DFT results

Task: estimate the DFT-PBE result for the cadmium tin fluoride CdSnF₆ (#148) (under +3% of biaxial strain in the (0001) plane).
Answer: lattice constant a 5.812 Å and lattice constant c 14.47 Å
Measurements on unstrained CdSnF6 (R-3) find a = 5.37, c = 14.47 Å (diffraction).

Q: What does DFT (LDA) give for the hafnium molybdenum nitride Hf₃MoN₄ (#31)?
A: The lattice constant a is 5.693 Å, the lattice constant b is 5.970 Å and the lattice constant c is 5.156 Å.

Task: estimate the PBE+D3(BJ) result for WMo3S8 (Pmm2).
Answer: lattice constant a 3.150 Å, lattice constant b 12.08 Å and lattice constant c 5.456 Å

Task: estimate the DFT-PBE result for ordered In₀.₅Al₀.₅As₀.₈₇₅Sb₀.₁₂₅ (#6).
Answer: lattice constant a 8.496 Å, lattice constant b 4.256 Å and lattice constant c 12.02 Å

Task: estimate the DFT-PBEsol result for As on the Se site in thallium vanadium selenide Tl₃VSe₄ (#217) (12.5% As).
Answer: lattice constant a 7.609 Å, mean distance from the doped site to its nearest neighbour 2.370 Å and change in volume per atom -2.867 %

Q: What does rVV10 give for Mn₂SbPSe₆ (#146)?
A: The lattice constant a is 6.559 Å, the lattice constant c is 19.55 Å, the density is 5.036 g/cm³, the mean distance to the nearest neighbour is 2.464 Å and the mean spacing of the layers is 6.517 Å.

Task: estimate the DFT-PBEsol result for a film with its surfaces parallel to the (112̄0) planes of Pd-Au compound PdAu (about 7 Å thick ({110} on the underlying cubic axes)).
Answer: lattice constant a 4.851 Å, lattice constant b 4.885 Å, mean distance to the nearest neighbour 2.726 Å and height between the outermost atoms 5.572 Å

Q: What does DFT-PBE give for AlBN₂ (#8) (under -0.5% of biaxial strain in the (001) plane (on the ordered crystal's own axes))?
A: The lattice constant a is 11.34 Å, the lattice constant b is 2.662 Å and the lattice constant c is 4.906 Å.

Task: estimate the PBE+D3(BJ) result for Li on the Cd site in ordered Cd₀.₅Hg₀.₅Br₂ (#115) (under +2% of biaxial strain in the (001) plane, 1 in 4).
Answer: lattice constant a 4.257 Å, lattice constant c 10.71 Å, mean distance from the doped site to its 4 nearest neighbours 2.522 Å and change in volume per atom -3.030 %

Q: What does PBE+D3(BJ) give for VNbSe4 (P-6m2)?
A: The lattice constant a is 3.371 Å and the lattice constant c is 11.98 Å.

Q: What does DFT-r2SCAN give for Mg on the Ti site in B27-titanium monoboride (1 in 16)?
A: The lattice constant a is 6.120 Å, the lattice constant b is 3.052 Å, the lattice constant c is 4.563 Å, the mean distance from the doped site to its 7 nearest neighbours is 2.433 Å and the change in volume per atom is 0.571 %.

Q: What does DFT-PBEsol give for NbSiC₂ (#156)?
A: The lattice constant a is 3.196 Å and the lattice constant c is 10.94 Å.

Task: estimate the DFT-PBE result for B on the Be site in beryllium zinc oxide BeZnO₂ (#156) (1 in 9).
Answer: lattice constant a 2.963 Å, lattice constant c 5.060 Å, mean distance from the doped site to its 4 nearest neighbours 1.547 Å and change in volume per atom 0.372 %

Task: estimate the DFT-PBEsol result for the Mg-Cu compound MgCu (#99).
Answer: lattice constant a 3.090 Å and lattice constant c 9.775 Å

Q: What does DFT-PBEsol give for the potassium zirconium tungsten oxide K₂ZrWO₆ (#123)?
A: The lattice constant a is 4.024 Å and the lattice constant c is 8.158 Å.

Task: estimate the DFT-PBEsol result for Sb on the Ge site (site 5 of 6) in ordered Sn₀.₄Ge₀.₆ (#8) (8.33% Sb).
Answer: lattice constant a 14.25 Å, lattice constant b 4.328 Å, lattice constant c 10.52 Å, mean distance from the doped site to its 4 nearest neighbours 2.839 Å and change in volume per atom 3.164 %